First-principles data

Sc2O3 (P63/mmc)
functional: r2SCAN
bulk modulus B0: 176 GPa
experimental value: Sc2O3 (Ia-3): bulk modulus 188 GPa (isothermal)

MgCu₄P₂ (magnesium copper phosphide) (P4₂/mnm)
functional: MACE-MPA-0 (machine-learned potential)
bulk modulus B0: 104 GPa

PtPd₃ intermetallic (Cmmm)
functional: HSE06
bulk modulus B0: 202 GPa

LaBr₃ (lanthanum bromide) (R3̄)
functional: HSE06+D3
bulk modulus B0: 8 GPa

ZnAuAgSiTe₄ (I4̄)
functional: PBEsol
bulk modulus B0: 53 GPa

Pd₃P₂O₈ (P1̄)
functional: HSE06
bulk modulus B0: 58 GPa

ZrAu₃ intermetallic (Pmmn)
functional: PBEsol
bulk modulus B0: 171 GPa

Ti3Cu5Al2 (P4/mmm)
functional: EAM (force field)
bulk modulus B0: 86 GPa

SrCaCuO2F2 (Cmcm), on the lattice of SrPbCuO2F2
functional: PBEsol
bulk modulus B0: 68 GPa

Ta₂Re intermetallic (I4/mmm)
functional: PBEsol
bulk modulus B0: 267 GPa

HfTiRuCo intermetallic (P4mm)
functional: PET-OMat-S (machine-learned potential)
bulk modulus B0: 167 GPa

Mg4HfTiO8 (P-1)
functional: MACE-MPA-0 (machine-learned potential)
bulk modulus B0: 133 GPa

Ni3Au2Ga2 (R-3m)
functional: HSE06
bulk modulus B0: 139 GPa

PtHfSSe₃ (Pm)
functional: rVV10
bulk modulus B0: 40 GPa

Ti₂WCu₆ intermetallic (P6/mmm)
functional: PET-MAD-S 1.6 (machine-learned potential)
bulk modulus B0: 151 GPa

Ti₁₀Mn₈FeCu intermetallic (I4/mmm)
functional: MACE-MPA-0 (machine-learned potential)
bulk modulus B0: 161 GPa

PtSi (platinum silicide) (C2/m)
functional: PET-OMAD-S (machine-learned potential)
bulk modulus B0: 167 GPa

NaSrCoH₆ (sodium strontium cobalt hydride) (F4̄3m)
functional: MACE-MPA-0 (machine-learned potential)
bulk modulus B0: 43 GPa

MgBi₂O₆ (magnesium bismuth oxide) (P4̄2₁m)
functional: PBEsol
bulk modulus B0: 123 GPa

Zr₆RuS (zirconium ruthenium sulfide) (P1̄)
functional: MACE-MPA-0 (machine-learned potential)
bulk modulus B0: 116 GPa

3R-ScAgO₂
functional: r2SCAN
bulk modulus B0: 137 GPa

Au (Cmcm)
functional: PBEsol+SOC
bulk modulus B0: 180 GPa
experimental value: Au (fcc, Fm-3m): bulk modulus 167 GPa (commercial purity)

Li2CdSi (F-43m)
functional: PET-OMAD-S (machine-learned potential)
bulk modulus B0: 52 GPa

HfMnC (P-62m)
functional: PET-OMat-S (machine-learned potential)
bulk modulus B0: 252 GPa